First-principles data

According to PBE+D3, ordered In0.5Ga0.25Al0.25N (#82) ((001)-plane biaxial strain: +3%) has a cell volume per atom of 14 A^3/atom.
According to r2SCAN, AlBN2 (#26) (uniaxial [100] strain of +1%) has a cell volume per atom of 8 A^3/atom.
According to PBEsol, PbSrSiGeO6 (#47) ((001)-plane biaxial strain: +1.5%) has a cell volume per atom of 11 A^3/atom.
According to PBE, tetragonal lanthanum orthovanadate (#141) has a cell volume per atom of 16 A^3/atom. Experimentally, LaVO4 (P21/c) has a volume of 13.90 Å³/atom (293 K, diffraction).
At the PBEsol level, SrBi (Cmcm) shows a cell volume per atom of 36 A^3/atom.
According to PBE, BaSrTi2O6 (Amm2) has a cell volume per atom of 13 A^3/atom.
At the rev-vdW-DF2 level, MoSeTe (#164) ((0001)-plane biaxial strain: +0.5%) shows a cell volume per atom of 23 A^3/atom.
According to SevenNet-l3i5 (machine-learned potential), SnPbCs2Br6 (#123) (P4/mmm configuration, 33% heteroatomic pairs) has a cell volume per atom of 42 A^3/atom.
At the PBE level, TaZrC2 (#47) shows a cell volume per atom of 13 A^3/atom.
At the PET-OMat-S (machine-learned potential) level, Sc3In2Al3N8 (Cm) (+1.5% biaxial strain in the (010) plane) shows a cell volume per atom of 11 A^3/atom.
According to MACE-MPA-0 (machine-learned potential), Mn3Li3SbO8 (#12) ((001)-plane biaxial strain: +3.6%) has a cell volume per atom of 12 A^3/atom.
According to r2SCAN, Cu3Ir (#65) (under 12 GPa) has a cell volume per atom of 12 A^3/atom.